Calculated properties

Task: estimate the PET-MAD-S 1.6 (machine-learned potential) result for rutile MgF2 [P42/mnm] (+1% uniaxial strain along [001]).
Answer: volume 10.8 Å³/atom
When unstrained MgF2 (P42/mnm) is measured, the volume is 10.88 Å³/atom (diffraction).

Task: estimate the PBEsol+D3(BJ) result for SnGe3O8 [Immm].
Answer: volume 10.3 Å³/atom

Task: estimate the r²SCAN result for CsAu [Pm-3m].
Answer: mean electron effective mass 0.24 m_e

Q: What does r²SCAN give for C15 CaIr2?
A: The density of states within about 0.2 eV of the Fermi level is 0.902 states/eV per atom.

Task: estimate the PET-OMAD-S (machine-learned potential) result for zinc-blende aluminum monophosphide [F-43m, No. 216] (at a pressure of 1.5 GPa).
Answer: volume 20.1 Å³/atom

Task: estimate the r²SCAN result for LaNbSe4 [C2/c, No. 15].
Answer: volume 26.9 Å³/atom

Task: estimate the r²SCAN result for Pt2Si [I4/mmm] (+3.38% shear strain between [100] and [001]).
Answer: lowest optical phonon at the zone centre (negative if imaginary) 137.0 cm⁻¹

Task: estimate the PBEsol result for hcp Re [P63/mmc] (at 7.5 GPa) (remark: doubtful).
Answer: mean Fermi velocity 5.294 10⁵ m/s

Q: What does GW (G₀W₀@PBE) give for AlBN2 [P-4m2, No. 115] (+1.5% shear deformation between [001] and [100])?
A: The calculated smallest direct gap is 4.583 eV.

Q: What does PBEsol give for zinc-blende ZnSe [F-43m, No. 216] (at a pressure of 2 GPa)?
A: The volume is 21.7 Å³/atom.
Experimentally, ZnSe (F-43m) at ambient pressure has a volume of 22.76 Å³/atom (diffraction).

Q: What does PBEsol give for LiNbO2 [P63/mmc] (-1.5% biaxial strain in the (0001) plane)?
A: The lattice constant a is 2.848 Å, the lattice constant c is 10.45 Å, the density is 5.967 g/cm³, the mean distance to the nearest neighbour is 2.093 Å, the shortest distance from Nb to its first shell of neighbours is 2.114 Å and the longest distance from Nb to its first shell of neighbours is 2.114 Å.
When unstrained LiNbO2 (hexagonal, P63/mmc) is measured, a = 2.906, c = 10.447 Å (X-ray powder diffraction).

Q: What does MS2 give for SrGaGeH [P3m1, No. 156] (ε_biax = +2% in the (0001) plane)?
A: The volume is 19.7 Å³/atom.

Q: What does HSE06@PBE give for tetragonal GeS2 [I-42d]?
A: The calculated band gap is 3.49 eV.
Measurements on GeS2 (phase not stated) find a band gap of 3.4 eV.

Q: What does PET-OMat-S (machine-learned potential) give for zirconium trialuminide [Pm-3m, No. 221] (in the ZrIr3 lattice)?
A: The longitudinal speed of sound in a polycrystal is 7.318 km/s, the transverse speed of sound in a polycrystal is 4.368 km/s and the elastic Debye temperature is 574.5 K.
In experiments on unstrained ZrAl3 (I4/mmm), the Debye temperature is 575 K (from elastic constants, from measured room-temperature elastic constants).

Q: What does PBE give for MgAl7 [P-6m2, No. 187]?
A: The calculated band gap is 0.00 eV.

Task: estimate the vdW-DF-C09 result for L12 Pt3In [Pm-3m].
Answer: density of states within about 0.2 eV of the Fermi level 0.754 states/eV per atom and mean Fermi velocity 3.947 10⁵ m/s